PdAuSb$_{2}$ in P$\bar{3}$m1, #164
functional: DFT (PBEsol)
superconducting coherence length in the clean limit: 1096 nm
λ × mean-squared phonon energy: 57 meV²
defect-free London length λ$_{L}$: 38 nm
Allen–Dynes logarithmic average frequency: 8.1 meV

cadmium orthosilicate (Cd$_{2}$SiO$_{4}$) in I$\bar{4}$2m, #121, carriers: electrons
functional: full matrix elements in PBEsol, on HSE06's bands
electron mobility μ$_{e}$ (full matrix elements): 66 cm²/Vs

LuHfN$_{2}$ in I4$_{1}$/amd, #141
functional: DFT (r2SCAN)
minimum plasma energy over polarizations: 6.38 eV
solar absorptance of a flat surface: 26 %
−Re(ε)/Im(ε) at a wavelength of 633 nm: 4.72
reflectivity at 633 nm: 87 %
reflectance contrast between polarisations at 633 nm: 10 points
intermediate-to-maximum principal plasma frequency ratio: 1

defect chalcopyrite HgAl$_{2}$S$_{4}$
functional: HSE06+D3
net magnetization: 0.00 μB/atom

BiScO$_{4}$ in C2/c, #15
functional: hybrid DFT (HSE06)
theoretical smallest valence-to-conduction band separation at the same k-point: 2.33 eV

HgNbO$_{3}$ in C2/m, #12
functional: r²SCAN+D4
E$_{f}$: -2.15 eV atom⁻¹

TlAu(SO$_{4}$)$_{2}$ in C2/m, #12
functional: DD-r²SCANH with spin-orbit coupling
theoretical band gap: 3.16 eV

NbS$_{2}$Cl$_{2}$ in C2/m, #12
functional: vdW-DF3-opt2
E$_{f}$: -1.20 eV atom⁻¹

AgPbMgF$_{5}$ in P2$_{1}$/c, #14
functional: DFT (r2SCAN)
net magnetization: 0.00 μB/atom

tantalum dioxyfluoride (TaO$_{2}$F) in Cc, #9
functional: DFT (r2SCAN)
average volume per atom: 14.8 Å³ per atom

Li$_{6}$MgO$_{4}$ in R$\bar{3}$m, #166
functional: hybrid DFT (HSE06)
theoretical band gap: 6.87 eV

BiSn$_{3}$Se$_{4}$Br in Cm, #8
functional: derived from perturbation theory for the dielectric response (r²SCAN)
highest principal index of refraction: 4.57
⟨Z*⟩(Bi): 6.12 e

ScMo$_{3}$B$_{4}$ in Pmm2, #25
functional: DFT (r2SCAN)
r2SCAN logarithmically averaged phonon energy ħω_log: 29.9 meV
r2SCAN-calculated λ × mean-squared phonon energy: 605 meV²

TiNbO$_{3}$N in P$\bar{1}$, #2
functional: DFT (r2SCAN)
remark: without LO-TO splitting
highest phonon wavenumber at q = 0 (without LO–TO splitting): 809 1/cm

indium monotelluride (InTe) in P6$_{3}$/mmc, #194, gap: HSE06, wavelength: 589, thickness: 500
functional: an independent-particle absorption spectrum with spin-orbit coupling (r²SCAN, with HSE06's shift)
theoretical absorption onset offset E$_{onset}$ − E$_{g}$ including SOC: 0.20 eV
n(589 nm) with SOC: 3.57
double refraction at a wavelength of 589 nm with spin-orbit effects included: 0.120

Cs6W2MoO12 in C2/c
functional: DFT (r2SCAN)
average volume per atom: 22.2 Å³ per atom

LiMgTcSi in P4/nmm
functional: DFT (r2SCAN)
D$_{calc}$: 4.56 g cm⁻³
formation energy ΔE$_{cp}$ relative to the most competing phases: 122 meV atom⁻¹
E$_{coh}$: 3.73 eV atom⁻¹
Fermi-level density of states: 0.28 per eV per atom

ordered Mg$_{0.5}$Cd$_{1.5}$F$_{3}$ in R32, #155
functional: r²SCAN, static, by perturbation theory
static powder d$_{eff}$: 1.17 pm/V
maximum co-polarised NLO coefficient d in the static limit: 1.70 pm/V

LiGeAsTe$_{3}$ in P3m1, #156
functional: hybrid DFT (HSE06)
theoretical band gap: 0.90 eV

nitric acid monohydrate ((H$_{3}$O)NO$_{3}$) in R3, #146
functional: optB86b-vdW
theoretical band gap: 3.69 eV

defect chalcopyrite HgAl2Se4 in I-4
functional: hybrid DFT (HSE06)
average volume per atom: 26.2 Å³ per atom
lab value: volume 24.99 Å³/atom (diffraction)

MgZn$_{2}$P$_{2}$ in P$\bar{3}$m1, #164
functional: DFT (r2SCAN)
E$_{f}$: -0.49 eV atom⁻¹

Y$_{2}$MgSe$_{4}$ in P2/m, #10
functional: perturbation theory for the dielectric response (r²SCAN)
high-frequency dielectric constant ε$_{∞}$ used in the polaron model: 6.42

Na$_{2}$CaB$_{2}$O$_{5}$ in C2, #5
functional: hybrid DFT (HSE06)
theoretical smallest valence-to-conduction band separation at the same k-point: 4.60 eV

BeB$_{2}$C$_{2}$ in Pmc2$_{1}$, #26
functional: a learned potential, at 300 K with vibrations, on a structure that the potential relaxed and DFT didn't
V(300 K) from an ML potential including phonons: 7.98 Å³ per atom

SrCdSn$_{2}$O$_{6}$ in R3, #146
functional: r²SCAN, averaged at 300 K
avg. m$_{h}$*: 3.49 m_e

LiCu4P2 in P42/mnm
functional: a learned potential, at 300 K with vibrations, on a structure that the potential relaxed and DFT didn't
V(300 K) from an ML potential including phonons: 13.71 Å³ per atom

PbGeSe2 in R-3m
functional: r²SCAN+rVV10
average volume per atom: 25.3 Å³ per atom

pyrochlore neodymium zirconate, temperature: 300
functional: DFT (r2SCAN)
max. principal κ$_{L}$ (300 K, BTE, r2SCAN): 1.62 W/(m·K)
κ$_{L}$ (avg., isotopically pure, 300 K, r2SCAN-BTE): 1.62 W/(m·K)
4-phonon to total scattering rate ratio for heat-carrying modes (phonon BTE, r2SCAN, 300 K): 18 %
phonon mean free path at 50% cumulative lattice thermal conductivity at room temperature (BTE, r2SCAN): 19.8 nm

BaLaAgCl₆ in P3, #143
functional: r²SCAN+rVV10
remark: without LO-TO splitting
highest phonon wavenumber at q = 0 (without LO–TO splitting): 236 1/cm

vacancy-ordered double perovskite potassium hexaiodoplatinate in Fm$\bar{3}$m, #225
functional: DFT (r2SCAN)
E$_{f}$: -0.87 eV atom⁻¹

Rb$_{2}$MgH$_{2}$F$_{2}$ in I4/mmm, #139
functional: DD-r²SCANH with spin-orbit coupling
theoretical band gap: 6.53 eV